We ran r²SCAN+U on Sr4CoSbO8 in Cmmm and found that its volume per atom is 14 Å3/atom.

We ran r²SCAN+rVV10 on sylvite (potassium chloride) (remark: without LO-TO splitting) and found that its highest Γ-point phonon frequency is 155 cm^-1. In the lab, it shows a highest zone-centre phonon of 145.4 cm⁻¹.

We ran r²SCAN+U on NbMn₂Ba₃O₉ in C2/m (remark: has imaginary modes; without LO-TO splitting) and found that its highest Γ-point phonon frequency is 761 cm^-1.

When InSiO₃ in P3̄1m (evaluated at temperature T = 600 K) is calculated with r²SCAN, the phonon thermal conductivity along the a axis is 12 W m⁻¹ K⁻¹, the b-direction phonon thermal conductivity k_ph is 12 W m⁻¹ K⁻¹ and the κ_lat (c axis) is 8.4 W m⁻¹ K⁻¹.